DFT results

## CeAgSi2 in Cmcm
PET-OMat-S (machine-learned potential) results
volume: 19.4 Å³ per atom

## ordered BaRuAs0.75P0.25 in I4mm
PET-OMat-S (machine-learned potential) results
highest zone-centre vibration of the computed cell: 347.0 cm⁻¹
energy of mixing from BaRuP and BaRuAs in the P4/nmm structure: 2.190 meV/atom

## (10-11)-oriented hcp Ti surface, t_film = 19.8 Å
HISS results
calculated band gap: 0.00 eV
experiment: bulk Ti (P63/mmc): band gap = 0 eV (a metal, no gap)

## (110)-oriented ordered NbW0.5Mo0.5 surface in F-43m, t_film = 4.5 Å
SevenNet-0 (machine-learned potential) results
surface energy: 2.66 J/m²

## AgC2Rb in P4/mmm
r²SCAN results
lattice constant a: 4.497 Å
lattice constant c: 5.294 Å

## N2OZr8 in C2/m, neutral Zr vacancy (VZr) (3-fold site), 33-atom cell, μ_i = μ_i(pure element)
PBEsol results
formation energy: 4.43 eV

## Ag2SbF8 in C2/m
r²SCAN results
formation energy: -1.96 eV per atom

## AgBa2In4Pd3 in C222, neutral Pd vacancy (VPd) (4-fold site), periodic cell with 30 atoms
v2-sregTM results
density of states within about 0.4 eV of the Fermi level: 0.626 states/eV per atom

## Cu4GaTe5 in Cm
PBEsol results
density of states within about 0.4 eV of the Fermi level: 0.508 states/eV per atom

## Br2ClIn in C2, two-dimensional crystal, 1 ML
HSE06+D3 results
mean distance to the nearest neighbour: 2.613 Å
height between the outermost atoms: 3.166 Å
lattice constant a: 6.639 Å
lattice constant b: 11.67 Å

## (010)-oriented GaNi4Ta surface in C2/m, t_film = 15.5 Å
r2SCAN+rVV10 results
remark: doubtful: it includes the strain energy of another functional's geometry
surface energy: 2.89 J/m²

## H5La2 in I4_1/amd, neutral O at an interstitial site (O_i), periodic cell with 28 atoms
HISS results
remark: doubtful: the average over energy may be far from the value at the Fermi level itself, and can even change the other way
density of states within about 0.4 eV of the Fermi level: 0.088 states/eV per atom

## ordered InTe0.4Se0.2S0.4 in R-3m
r2SCAN+SOC results
remark: doubtful
density of states within about 0.2 eV of the Fermi level: 0.352 states/eV per atom

## Cu2ZnSiSe4 in Pmn21, Cd substituting for Zn, 1 in 4
DD-RSH-CAM results
calculated widest gap near the Fermi level: 2.108 eV
calculated gap between filled and empty levels: 2.108 eV
experiment: undoped Cu2ZnSiSe4 (wurtz-stannite, Pmn21): band gap = 2.2 eV (indirect, E parallel to c, extrapolated to 0 K)

## Ge2K2PbSe4 in C2/m
LDA results
remark: doubtful: it includes the strain energy of another functional's geometry
formation energy: -0.63 eV per atom

## LiLuSTe in P3m1
HISS+SOC results
electron effective mass: 0.62 electron masses

## 2Ha-Se2Ta, Te substituting for Ta (TeTa), 1 out of 8
r2SCAN+D3(BJ) results
remark: doubtful: the cells may differ in a second way, such as a distortion that only some of them made, so their differences needn't come from the stated change
density of states within about 0.4 eV of the Fermi level: 0.504 states/eV per atom

## (11-20)-oriented Mo4NbRu2Ti surface in R-3m, t_film = 8.8 Å
PBEsol results
work function: 4.66 eV

## (110)-oriented Co2Ga3Ni surface in P4/mmm, t_film = 5.9 Å
HISS results
calculated band gap: 0.00 eV

## (100)-oriented Ag2BBaSe4 surface in I-42m, t_film = 10.2 Å
r²SCAN results
mean distance to the nearest neighbour: 2.352 Å
distance between the film's outermost nuclei: 9.387 Å
shortest distance between two atoms: 2.049 Å

## Al3Ta5 in Fmmm
r²SCAN results
density of states within about 0.4 eV of the Fermi level: 0.468 states/eV per atom

## Br6GeSbTl in P312, neutral Br vacancy (VBr), 27-atom cell, μ_i = μ_i(pure element)
PBEsol results
formation energy: 2.21 eV

## Y2Al3Si2 in C2/m, (100) surface, 5.0 Å film
HISS results
work function: 3.68 eV

## MnO2 in Fd-3m, (001) surface, 8.0 Å film
HSE06 results
remark: not the ground state
largest spin moment on one atom: 2.772 μB

## Ba3O9Ru2Zr in P6_3/mmc, P substituting for O (PO) (next to 2 Ru), 1 out of 18
r2SCAN+D3(BJ)-ATM results
substitution energy: 4.53 eV

## BiRhF6 in R-3
MS-B86bl results
calculated widest gap near the Fermi level: 2.044 eV
calculated gap between filled and empty levels: 2.044 eV

## (010)-oriented MoTaW4 surface in P2_1/m, t_film = 8.9 Å
optB88-vdW results
remark: doubtful: it includes the strain energy of another functional's geometry
surface energy: 3.26 J/m²

## CuSn4 in P4/nbm
PBEsol results
formation energy: -0.03 eV per atom

## As3Cu2OU2 in P4/nmm, La substituting for U (LaU) (12-fold site), 12.5% La-doped
PBEsol results
lattice constant a: 3.878 Å
lattice constant c: 17.67 Å
mean distance from the doped site to its 12 nearest neighbours: 3.082 Å
change in volume per atom: 1.437 %

## CoPdNi4 in P3m1, (11-20) surface, 7.6 Å film
PBEsol results
work function: 4.63 eV

## Pt3Zn2, (0001) film, about 11 Å thick ({111} on the underlying cubic axes), with Rh for the outermost Pt
sX-LDA results
density of states within about 0.2 eV of the Fermi level: 0.347 states/eV per atom

## Li2TiO3 in C2/c, (010) surface, 8.6 Å film
WC results
electron affinity: 4.15 eV